Calculated properties

Within HSE06, Fe3Pt3Sb2As in P-6 is found to have a density of states within about 0.2 eV of the Fermi level of 0.329 states/eV per atom, a spin polarisation near the Fermi level of -1.41 % and a largest spin moment on one atom of 3.150 μB. Within r²SCAN, anti-Ruddlesden–Popper Ca4Bi2O is found to have a lowest optical phonon at the zone centre (negative if imaginary) of 54.73 cm⁻¹. Within SG4, tetragonal KCuC2 in P4/mmm, No. 123 is found to have a volume of 22 Å³ per atom. When KCuC2 (P42/mmc) is measured, the volume is 22.92 Å³/atom (diffraction). Within PBEsol0, tetragonal HgAg2SiTe4 in I-42m, No. 121 is found to have a theoretical smallest direct gap of 1.178 eV. Within PBEsol on HSE06 bands with spin–orbit coupling, cubic ordered Cd0.25Zn0.75Se in P-43m, No. 215 is found to have an electron mobility at 300 K (mean over directions) of 733.5 cm²/(V s) and a hole mobility at 300 K (mean over directions) of 53.63 cm²/(V s). monoclinic ordered Cd0.5Hg0.5Se in Cm, No. 8 ((001) biaxial strain, ε = +1.5%) was studied in B3PW91, where its theoretical band gap equals 0.8 eV. Within SCAN, cubic MgPdCuSi in F-43m, No. 216 is found to have an energy of formation of -0.4 eV per atom. Within OFR2, TiNbZn2 in P4/mmm (+2% uniaxial strain along [100], other dimensions held) is found to have a density of states within about 0.2 eV of the Fermi level of 0.661 states/eV per atom, a mean Fermi velocity of 3.910 10⁵ m/s, an energy relative to the unstrained cell of 3.987 meV/atom and a uniaxial stress, positive in tension of 4.106 GPa. Within rev-vdW-DF2, orthorhombic AgAuIn2 in Amm2, No. 38 (in the unit cell of AgZnIn2) is found to have a density of states within about 0.2 eV of the Fermi level of 0.346 states/eV per atom. AgCu in P63/mmc (on the lattice of SnCu) was studied in M06-SX, where its theoretical band gap equals 0.0 eV. Within GGA-PBEsol, Zr4InAl in P-6m2 is found to have an elastic constant C33 of 206.8 GPa, an elastic constant C44 of 52.56 GPa, a Poisson's ratio (Hill average) of 0.292, a longitudinal speed of sound in a polycrystal of 5.166 km/s, a transverse speed of sound in a polycrystal of 2.800 km/s and an elastic Debye temperature of 338.1 K. Within LDA (VWN), anti-CdI2-type Ti2O in P-3m1 is found to have a density of states within about 0.2 eV of the Fermi level of 0.360 states/eV per atom and a mean Fermi velocity of 3.832 10⁵ m/s. cubic Ta3Pd in Pm-3n, No. 223 was studied in optPBE-vdW, where its lowest optical phonon at the zone centre (negative if imaginary) equals 76.74 cm⁻¹. Cd2Hg2ZnSe5 in Cm was studied in LC-ωPBE, where its volume equals 26 Å³ per atom. tetragonal Pt5Rh in P4/mmm, No. 123 was studied in GGA-PBEsol, where its density of states within about 0.2 eV of the Fermi level equals 1.751 states/eV per atom, its shear modulus (Hill average) equals 85.37 GPa, its Young's modulus (Hill average) equals 233.2 GPa, its elastic constant C11 equals 422.4 GPa, its elastic constant C12 equals 208.2 GPa and its elastic constant C13 equals 243.4 GPa. Within PBEsol+SOC, tetragonal Hf4Al in I4/m, No. 87 is found to have a density of states within about 0.2 eV of the Fermi level of 1.214 states/eV per atom.